First-principles data

compound	symmetry	system	functional	remark	result	measured
AlF₃ (aluminum fluoride)	P1̄, triclinic	-	DFT-r2SCAN	-	volume 11 Å³ per atom	AlF3 (R-3c): volume 10.92 Å³/atom (diffraction)
Li₂InAlTeSe₃	Pc, monoclinic	antimony dopant on a tellurium site (Sb(Te))	r2SCAN+rVV10, against HSE06's band edges	-	defect's donor level, below the conduction-band bottom 2.30 eV; defect's acceptor level, above the valence-band top 1.53 eV; defect's deepest level, from the nearer band edge 1.34 eV; peak energy of the acceptor's emission 1.17 eV; defect's classical barrier to capture 0.95 eV	-
Sc2Hf3B2C4	Cmcm	(111) surface	DFT-r2SCAN	-	surface energy 1.7 J/m²	-
Dy₂ScAlO₆ (dysprosium scandium aluminum oxide)	P2₁/c, monoclinic	-	a fit to the RPA's screening (on r2SCAN's bands)	-	inverse range of the screening 1.46 Å⁻¹	-
Ac2InO2	I4/mmm	-	DFT-r2SCAN	-	net moment 0.0 μB per atom	-
fresnoite-type Rb₂V₃O₈	-	-	r2SCAN+U	the magnetic order is undecided	largest atomic moment 0.66 μB; magnetisation 0.05 T; lead of parallel spins over the best other order 0.0 meV per magnetic atom	-
H₆SiC₂P₂O₆	P6₃, hexagonal	-	r2SCAN+rVV10	-	bulk modulus 22 GPa	-
InAlSi2Te6	I4/mcm	-	DFT-HSE06	-	calculated band gap 0.6 eV	-
Mn₂C (manganese carbide)	I4/m, tetragonal	-	DFT-r2SCAN	-	energy of formation 0.1 eV per atom	-
K3SbSe3S	R3c	-	r2SCAN+rVV10	-	volume 31 Å³ per atom	-
Ba₄PtO₆ (barium platinum oxide)	R3̄c, rhombohedral	-	DFT-r2SCAN	-	density 7.25 g/cm³; energy above competing phases -27 meV/atom; cohesive energy 5.17 eV/atom	-
Sr₃Rh₂O₉ (strontium rhodium oxide)	R3̄c, rhombohedral	-	DFT-r2SCAN	-	volume 13 Å³ per atom	-
W₃Ge (tungsten germanide)	I4/mmm, tetragonal	face: (0 0 1)	r2SCAN+rVV10	-	mean surface energy of the equilibrium shape 1.95 J/m²; share of the equilibrium shape on its main form of face 51 %; flatness of the equilibrium shape 2.48; elongation of the equilibrium shape 1; sphericity of the equilibrium shape 0.80; formation energy of a 5 nm particle 0.415 eV per atom	-
3R-BN	-	-	DFT-r2SCAN	-	bulk modulus 131 GPa	bulk modulus 33.4 GPa (rhombohedral, energy-dispersive XRD)
pilsenite (Bi₄Te₃)	-	-	r2SCAN+D4	-	calculated band gap 0.0 eV	-
TlIn2(BO3)3	P-3c1	(10-14) surface	r2SCAN+rVV10	-	semilocal ionisation energy 7.50 eV; semilocal electron affinity 5.05 eV	-
SrLaMgSbO6	Pc	(010) surface	DFT-r2SCAN	-	surface energy 1.4 J/m²	-
rhombohedral LaAlO₃	-	-	DD-r2SCANH with spin-orbit coupling	-	calculated band gap 6.2 eV	band gap 5.6 eV (perovskite)
AgBeAlSe₃ (silver beryllium aluminum selenide)	P2₁, monoclinic	carriers: holes	HSE06 with spin-orbit coupling where it matters, averaged at 300 K, over all directions	-	mean hole mass in HSE06 1.10 mₑ	-
Mg₂ZnTe₃O₁₂	P2/c, monoclinic	-	DFT-HSE06	-	calculated band gap with spin-orbit coupling 3.48 eV; density 5.75 g/cm³; energy above competing phases 2 meV/atom	-
wurtzite GaAs	-	-	r2SCAN+rVV10	-	density 5.34 g/cm³; energy above competing phases 12 meV/atom; cohesive energy 3.48 eV/atom	GaAs (F-43m): density 5.32 g/cm³ (semi-insulating); GaAs (zincblende, F-43m): cohesive energy 3.3 eV per atom
ZnIn2GeN4	Pna21	-	DFT-r2SCAN	-	energy of formation -0.2 eV per atom	-
SnV₂O₇ (tin vanadium oxide)	Pa3̄, cubic	-	r2SCAN+U+rVV10	-	energy of formation -2.1 eV per atom	-
Co₄AlSi₃ (cobalt aluminum silicide)	R3, rhombohedral	-	DFT-r2SCAN	-	energy of formation -0.5 eV per atom	-
Ag₂MgSiS₄	I4̄, tetragonal	-	DFT-HSE06	-	complexity factor of the holes in HSE06 2.6; hole mass in HSE06, in the lightest direction 1.13 mₑ; hole mass in HSE06, in the heaviest direction 2.38 mₑ; least vertical distance from the holes' band to the next, near its edge, in HSE06 0.57 eV; assured complexity factor of the holes in HSE06 2.6; assured density-of-states mass of the holes in HSE06 2.59 mₑ	-
HfTi₂C (hafnium titanium carbide)	Cmmm, orthorhombic	-	DFT-r2SCAN	-	net moment 0.0 μB per atom	-
ZnBe₃Te₄ (zinc beryllium telluride)	Pmn2₁, orthorhombic	-	HSE06 with spin-orbit coupling	-	calculated band gap 2.3 eV	-
Ti-Fe-Hg compound Ti₂FeHg₂	I4/mmm, tetragonal	-	DFT-r2SCAN	-	largest atomic moment 2.20 μB; magnetisation 0.00 T; size of the spin polarisation at Fermi level 0.00 %	-
BaIn₂Se₂ (barium indium selenide)	R3̄m, rhombohedral	-	r2SCAN+rVV10	-	bulk modulus 35 GPa	-
Sb8O9	C2	no spin	r2SCAN+rVV10	-	calculated least direct gap 1.61 eV	-
K2PbSnIBrCl4	P-1	(001) surface	r2SCAN+rVV10	-	surface energy 0.2 J/m²	-
TeSe₃O	P1, triclinic	-	r2SCAN+rVV10	-	net moment 0.0 μB per atom	-